Calculations on HfO₈Si₂Zr (space group C222) (-0.5% uniaxial deformation along [100]) with PBE yield a total energy per atom referenced to zero strain of 0.161 meV per atom and an applied uniaxial stress (σ > 0 for tension) of -0.892 GPa.
With PBE+U, we obtain for Mn2CrGaO5 (space group P63/mmc) a calculated E_CBM − E_VBM over the mesh k-points only (may exceed the true Eg, taken as 0 if below 0.1 eV) of 0.00 eV.
With PBE, we obtain for tetragonal scheelite INaO₄ ((001) plane strained biaxially by +3%) (remark: without LO-TO splitting) a maximum zone-center phonon frequency (no LO-TO splitting) of 794 cm^-1. In the lab, unstrained INaO4 (I41/a) shows a highest zone-centre phonon of 847.3 cm⁻¹ (powder, 293 K, Raman).
With PBEsol, we obtain for Li₅O₅Ta (space group C2/m) a mean distance d_avg of the 6 nearest atoms from the Ta site of 1.988 Å.